Q: What does PBE give for TaNbN [No. 156] (under uniaxial strain of -0.5% in the [0001] direction)?
A: The average volume per atom is 13.7 Å³/atom.

When unstrained CuTaS3 (Pnma) is measured, the volume is 19.80 Å³/atom (diffraction).
Q: What does PBEsol give for CuTaS3 [No. 62] (under uniaxial strain of -0.75% in the [001] direction)?
A: The average volume per atom is 18.9 Å³/atom.

Q: What does SevenNet-0 (machine-learned potential) give for HfNb2V3N6 [No. 156] (under uniaxial strain of +2% in the [11-20] direction)?
A: The average volume per atom is 10.1 Å³/atom.

When unstrained TiTe2 (P-3m1) is measured, the volume is 26.76 Å³/atom (diffraction).
Q: What does PBE+D3(BJ) give for 1T-titanium ditelluride [No. 164] ((0001)-plane biaxial strain: +3%)?
A: The average volume per atom is 26.2 Å³/atom.

Task: estimate the PET-OMat-S (machine-learned potential) result for Pd3Bi2Se2 [C2/m] (+2% biaxial strain in the (100) plane).
Answer: average volume per atom 22.9 Å³/atom

Task: estimate the LDA result for TiTaAl6 [P4/mmm].
Answer: average volume per atom 15.3 Å³/atom

When Rb (Im-3m) is measured, the volume is 88.70 Å³/atom (90 K, diffraction).
Q: What does r2SCAN+SOC give for bcc rubidium?
A: The average volume per atom is 94.6 Å³/atom.

Q: What does PET-OMat-S (machine-learned potential) give for In2BSb3 [Imm2]?
A: The average volume per atom is 29.4 Å³/atom.